Compound	Symmetry	System	lab value	Functional	Remark	Result
MoS2	-	sheet	-	DFT (LDA)	-	E_vac − E_VBM 6.2 eV
Be₃Cd₃S₅Se	P3m1, No. 156	+1% uniaxial strain along [0001]	-	DFT-PBEsol	-	hole effective mass m_h* harmonically averaged over directions 0.552 m₀; elastic strain energy 0.729 meV per atom; tension-positive uniaxial stress 1.288 GPa
Ta3Nb4N7	C2/m	at 6 GPa	-	DFT-PBEsol	-	volume 10 Å³ per atom
Al₂LaO₆Y	I4̄2m, No. 121	-	-	optB86b-vdW	-	hole effective mass m_h* harmonically averaged over directions 1.091 m₀
C₂Mo₃N₂Nb	Pm, No. 6	-	-	DFT (LDA)	-	density of electronic states g(E) within roughly 0.2 eV on either side of the Fermi level 0.242 states/eV per atom
As₂B₂GaP	P3m1, No. 156	-	-	DFT-PBEsol	-	hole effective mass m_h* harmonically averaged over directions 0.247 m₀
tungsten(IV) selenide	-	isolated sheet	-	revPBE	-	frequency of the lowest Γ-point optical mode (negative values denote imaginary frequencies) 166.7 1/cm
Br₂CdI₂Zn	Pmm2, No. 25	-	-	PBE+D3(BJ)	-	average electron effective mass 0.26 m₀
zincblende zinc(II) sulfide	-	+2% uniaxial strain along [111], other dimensions held	-	DFT (LDA)	doubtful	tension-positive uniaxial stress 2.914 GPa
Ge₂HfO₆Zr	Pmm2, No. 25	-	-	DFT-r2SCAN	-	volume 14 Å³ per atom
TaSiC2	P63mc	-	-	DFT-PBEsol	-	D_calc 7.932 g/cm³; average nearest-neighbor distance ⟨d_NN⟩ 1.957 Å; cell length a 3.203 Å; unit-cell parameter c 10.98 Å; mean bond length between the Ta site and its 4 nearest neighbours 2.073 Å
elemental silicon-I	-	-	volume 20.02 Å³/atom (300 K, diffraction)	DFT-PBEsol	-	volume 20 Å³ per atom
Co2Pt3Si10	I4/mmm	-	-	DFT-r2SCAN	-	volume 14 Å³ per atom
lithium nitridoferrate(III)	Ibam, No. 72	+1.2% uniaxial strain along [010]	-	DFT-PBEsol	-	distance from nitrogen to the furthest atom in its first coordination sphere 2.152 Å; average Poisson strain -0.083 %
Zr6Co7Al16	Fm-3m	-	-	DFT-PBE	-	volume 15 Å³ per atom
O₄SiSn	Cmmm, No. 65	+0.75% biaxial strain in the (010) plane	-	MACE-MPA-0 (machine-learned potential)	-	volume 10 Å³ per atom